Calculated properties

Q: What does HSE06 give for Ca2SnO4 (Pnma)?
A: The computed energy gap is 4.1 eV.
In experiments on Ca2SnO4 (Pbam), the band gap is 5.05 eV.

Task: estimate the optB86b-vdW result for Nb₇Mo (P4/mmm) (+1.5% (110) biaxial strain, out-of-plane dimension fixed).
Answer: computed energy gap 0.0 eV

Task: estimate the LDA result for CaWO₄ (calcium tungstate) (I4₁/a) ([110], [001] shear strain component = +2.25%).
Answer: computed energy gap 4.0 eV

Q: What does HSE06 give for PbHgSeTe (P3m1)?
A: The computed energy gap is 0.3 eV.

Q: What does PBEsol+SOC give for VIr₄Co₃ (I4/mmm)?
A: The computed energy gap is 0.0 eV.

Q: What does PBEsol give for Ir2Pd2CoNi3Si4 (Pmm2)?
A: The computed energy gap is 0.0 eV.

Q: What does HSE06+D3(BJ) give for BaPbCl (R-3m)?
A: The computed energy gap is 0.0 eV.

Q: What does GLLB-SC give for HgZn4SeTe4 (Cm) (at 4.5 GPa)?
A: The computed energy gap is 1.2 eV.

Task: estimate the HSE06 result for YBO₂Se (Cmc2₁) (uniaxial strain ∥ [010]: +2.4%).
Answer: computed energy gap 3.4 eV
In the lab, unstrained YBO2Se (Cmc21) shows a band gap of 3.45 eV (optical).

Q: What does HSE06 give for stannite-type CuMn₂InSe₄ (uniaxial strain ∥ [110]: -0.5%)?
A: The computed energy gap is 1.9 eV.

Task: estimate the r2SCAN+rVV10 result for HfCo₂P₂ (P3̄m1).
Answer: computed energy gap 0.0 eV

Task: estimate the LDA result for Ni₂AuSn₄ (R3̄m) (+2.4% (112̄0) biaxial strain).
Answer: computed energy gap 0.0 eV

Q: What does evGW0@r2SCAN give for SnSb₂Te₄ (R3̄m) (uniaxial strain ∥ [11̄00]: +0.75%) (remark: doubtful)?
A: The computed energy gap is 0.4 eV.

Task: estimate the GW (G0W0@r2SCAN) result for TiSiO₄ (titanium orthosilicate) (Cmmm).
Answer: computed energy gap 3.0 eV

Q: What does PBEsol give for Zr₈CoPd₃ (P4/mmm) (lattice fixed to that of Ti₈CoPd₃)?
A: The computed energy gap is 0.0 eV.

Task: estimate the SCAN result for Zn₃SiS₂F₆ (P3̄m1).
Answer: computed energy gap 3.8 eV

Q: What does rev-vdW-DF2 give for AsCl₅ (arsenic pentachloride) (C2/m) (P = 2 GPa)?
A: The computed energy gap is 0.9 eV.

Q: What does r2SCAN+D3(BJ) give for C₅H₁₃N₃O₃ (P1̄) (+2% (001) biaxial strain)?
A: The computed energy gap is 4.2 eV.

Q: What does r2SCAN0 give for CaIn₂PbCl₆ (R3)?
A: The computed energy gap is 5.3 eV.

Task: estimate the PBE0 result for ordered Zr₀.₅Ti₀.₅O₂ (Pmmm) ([010] axis strained by +2.4%, remaining dimensions unchanged).
Answer: computed energy gap 4.1 eV
Measurements on unstrained Zr0.5Ti0.5O2 (alloy, Pbcn) find a band gap of 3.65 eV (diffuse reflectance at room temperature).

Task: estimate the r2SCAN result for KCdGeO3F (P-6m2).
Answer: computed energy gap 1.5 eV

Q: What does LDA give for C₁₀H₁₈Br₂N₄S₂Sn (P1̄) (P = 1.5 GPa)?
A: The computed energy gap is 3.3 eV.

Task: estimate the BEEF-vdW result for FeCoPd₄Ni₅ (Cm) (+3% (001) biaxial strain).
Answer: computed energy gap 0.0 eV

Task: estimate the HISS result for a sheet of YI3.
Answer: computed energy gap 3.2 eV